Simulation summary

## RhNi$_4$Al$_5$ (P4/mmm)
r²SCAN results
electrical resistivity at 300 K: 8.2 micro-ohm cm

## Co$_4$P$_4$SeS$_3$ (R3), (10$\bar{1}$0) biaxial strain, ε = +1.2%
r²SCAN results
static dielectric constant: 21.4

## Cd2Hg4STe5 (P3m1)
LDA results
calculated band gap: 0.00 eV

## Tl2HgSiSe4 (I-42m), +1.2% shear strain between [110] and [001]
r²SCAN results
softest optical mode frequency at q = 0 (negative if unstable): 20.83 cm-1

## Mo$_3$Ir (Pm$\bar{3}$n), under 5 GPa pressure
GGA-PBEsol results
softest optical mode frequency at q = 0 (negative if unstable): 91.89 cm-1

## HfSiO$_4$ (I4$_1$/amd)
PBEsol+SOC results
remark: without LO-TO splitting
top zone-centre optical mode: 1007 cm-1
experiment: highest zone-centre phonon = 1022 cm⁻¹ (powder, Raman spectroscopy)

## ZrSiO$_4$ (I$\bar{4}$m2)
AK13 results
calculated minimum direct band gap: 3.919 eV

## MgGa2Se3Te (P1)
SCAN+rVV10 results
atomic volume: 26.8 A^3/atom

## Na$_7$TaO$_6$ (R3)
r²SCAN results
softest optical mode frequency at q = 0 (negative if unstable): 74.37 cm-1
average high-frequency dielectric constant: 3.040
static refractive index n(0) averaged over directions: 1.744
optical anisotropy Δn (n$_e$ − n$_o$): -0.023

## MgHgS$_2$ (I$\bar{4}$2d)
HSE results
calculated band gap: 2.29 eV

## C40 CrSi$_2$ (P6$_2$22), under 10 GPa pressure
HSE results
calculated band gap: 1.25 eV
experiment: CrSi2 (P6222) at ambient pressure: band gap = 0.3 eV (approximate value)

## Y$_6$Co$_4$NiPd (I4/mmm), uniaxially strained by +2.4% along [100]
PET-OMat-S (machine-learned potential) results
total energy per atom referenced to zero strain: 3.075 meV atom⁻¹
σ (uniaxial, tension positive): 2.117 GPa

## MgCdSeS (Pmm2)
GGA-PBEsol results
remark: doubtful
static dielectric constant: 30.1

## TaWSe3S (Pm), +1.5% biaxial strain in the (001) plane
HSE06+D3(BJ) results
atomic volume: 19.4 A^3/atom

## Hg$_6$ZnS$_2$Se$_5$ (R3m), [0001], [1$\bar{1}$00] shear strain component = +3.38%
PET-MAD-S 1.6 (machine-learned potential) results
softest optical mode frequency at q = 0 (negative if unstable): 13.29 cm-1

## ZnTiO$_3$ (Cmc2$_1$)
GGA-PBEsol results
formation enthalpy: -2.40 eV per atom
experiment: ZnTiO3 (R-3): formation enthalpy = -309.1 kcal/mol (298 K)

## IrRh$_3$ (Pm$\bar{3}$m)
PET-OMat-S (machine-learned potential) results
atomic volume: 14.1 A^3/atom

## Zn6S5O (Pm)
SevenNet-0 (machine-learned potential) results
softest optical mode frequency at q = 0 (negative if unstable): 63.03 cm-1

## Pb$_2$S$_3$ (R$\bar{3}$m)
r²SCAN+rVV10 results
remark: without LO-TO splitting
top zone-centre optical mode: 237 cm-1

## La2PdTe (R-3m)
GGA-PBEsol results
formation enthalpy: -1.08 eV per atom

## CsAuAlF$_6$ (C2)
HSE results
electronic DOS in a window of about ±0.2 eV centered on the Fermi energy: 0.568 states/eV per atom

## Ti$_4$S$_7$Te (R3m)
GGA-PBEsol results
softest optical mode frequency at q = 0 (negative if unstable): 91.63 cm-1

## Ta$_5$Al (Cmmm)
HSE results
atomic volume: 17.7 A^3/atom

## ScNb$_3$ (P6$_3$/mmc)
HSE results
electronic DOS in a window of about ±0.2 eV centered on the Fermi energy: 0.792 states/eV per atom